Simulation summary

## MgY3Al2 in P4/mmm
PET-MAD-S 1.6 (machine-learned potential) results
cell volume per atom: 25 Å³ per atom

## Br12 Cr1 Cs4 Ge1 in R-3m, -1.5% [0001] uniaxial strain
PBEsol results
cell volume per atom: 33 Å³ per atom

## Fe1 Pt2 Ta1 in I4/mmm, FM configuration
PBEsol results
cell volume per atom: 14 Å³ per atom

## TlNO$_{2}$ (thallium nitrite) in P3$_{1}$21, +2.4% (0001) biaxial strain
HSE06 results
cell volume per atom: 18 Å³ per atom

## Ca1 Cu1 Ru1 Si2 in I-4m2
PET-OMat-S (machine-learned potential) results
cell volume per atom: 17 Å³ per atom

## Ag1 Al1 Sc4 Se8 in P-42m
r²SCAN results
cell volume per atom: 29 Å³ per atom

## MoN in P63/mmc, -1.5% biaxial strain in the (11-20) plane
CHGNet 0.3.0 (machine-learned potential) results
cell volume per atom: 10 Å³ per atom
experiment: unstrained MoN (P63mc): volume 10.01 Å³/atom (diffraction)

## NbAg2 in P6/mmm
MACE-MPA-0 (machine-learned potential) results
cell volume per atom: 18 Å³ per atom

## TiPt2Al4 in R-3m, -0.75% biaxial strain in the (11-20) plane
PBEsol results
cell volume per atom: 15 Å³ per atom

## Al6 Eu2 Mg1 Zn1 in C222
r²SCAN results
cell volume per atom: 21 Å³ per atom

## Al1 Cl6 Co1 in C2/m
r2SCAN+rVV10 results
cell volume per atom: 21 Å³ per atom

## Al3 Au3 Sc1 Zr2 in Amm2
r²SCAN results
cell volume per atom: 18 Å³ per atom